{"formula": "WOCl4", "sg": "I4", "xc": "optB88-vdW", "formation energy [eV per atom]": -1.4, "experiment": "formation enthalpy = -671 kJ/mol, or -1.16 eV/atom (298 K)"}
{"formula": "B2 NiAl", "xc": "DFT-r2SCAN", "formation energy [eV per atom]": -0.7, "experiment": "formation enthalpy = -118.4 kJ/mol"}
{"formula": "Bi12GeO20", "sg": "I23", "xc": "HSE06+D3", "formation energy [eV per atom]": -1.3}
{"formula": "eulytite (Bi4Si3O12)", "xc": "revPBE", "formation energy [eV per atom]": -1.9}
{"formula": "zinc-blende BSb", "xc": "SCAN", "formation energy [eV per atom]": 0.4}
{"formula": "ureyite (NaCrSi2O6)", "xc": "DFT-PBEsol", "formation energy [eV per atom]": -2.5}
{"formula": "C15 ZrMo2", "xc": "DFT-PBEsol", "formation energy [eV per atom]": -0.1, "experiment": "formation enthalpy = -17.4 kJ/mol (powder, high-temperature direct synthesis calorimetry)"}
{"formula": "clathrate-I Ba4Au3Ge20", "xc": "optB88-vdW", "formation energy [eV per atom]": -0.4}
{"formula": "CsDyCdSe3 (cesium dysprosium cadmium selenide)", "sg": "Cmcm", "xc": "LAK", "formation energy [eV per atom]": -1.6}
{"formula": "sylvanite (AgAuTe4)", "xc": "r2SCAN+rVV10, corrected for spin-orbit coupling", "formation energy [eV per atom]": -0.1}
{"formula": "SrB4O7", "sg": "Pmn21", "xc": "r2SCAN+D4", "formation energy [eV per atom]": -2.9, "experiment": "formation enthalpy = -3332.6 kJ/mol (orthorhombic, 298 K)"}
{"formula": "Ni3Ti-type TiPd3", "xc": "revPBE", "formation energy [eV per atom]": -0.6, "experiment": "formation enthalpy = -260 kJ/mol"}
{"formula": "SrFe2As2 (strontium iron arsenide)", "sg": "I4/mmm", "xc": "r2SCANh", "formation energy [eV per atom]": -0.7}
{"formula": "apatite Ca5(PO4)3F", "xc": "vdW-DF3-opt2", "formation energy [eV per atom]": -3.2, "experiment": "formation enthalpy = -13744 kJ/mol for Ca10(PO4)6F2 (fluoroapatite, single crystal, 298 K)"}
{"formula": "Hf5Sn3", "sg": "P63/mcm", "xc": "r2SCAN+D3", "formation energy [eV per atom]": -0.5}
{"formula": "PrLuSe3 (praseodymium lutetium selenide)", "sg": "Cmcm", "xc": "vdW-DF2", "formation energy [eV per atom]": -1.9}
{"formula": "MnSO4", "sg": "Cmcm", "xc": "DFT-HSE06", "formation energy [eV per atom]": -1.7, "experiment": "formation enthalpy = -254.6 kcal/mol (298 K, evaluated from literature data)"}
{"formula": "GaSb (gallium antimonide)", "xc": "HSE06, corrected for spin-orbit coupling", "formation energy [eV per atom]": -0.3, "experiment": "formation enthalpy = -41.9 kJ/mol, or -0.217 eV per atom"}
{"formula": "Heusler Ni2ZrSn", "xc": "BEEF-vdW", "formation energy [eV per atom]": -0.5}
{"formula": "magnesite (MgCO3)", "xc": "DFT-HSE06", "formation energy [eV per atom]": -2.1, "experiment": "formation enthalpy = -1096 kJ/mol (trigonal)"}
{"formula": "Dy4GaSbS9", "sg": "Aea2", "xc": "r2SCAN0", "formation energy [eV per atom]": -1.9}
{"formula": "spinel CdIn2O4", "sg": "Fd-3m", "xc": "rev-vdW-DF2", "formation energy [eV per atom]": -1.6}
{"formula": "La3Te4", "sg": "I-43d", "xc": "DFT-r2SCAN", "formation energy [eV per atom]": -1.9}
{"formula": "LiGaSe2", "sg": "Pna21", "xc": "DFT-HSE06", "formation energy [eV per atom]": -1.0}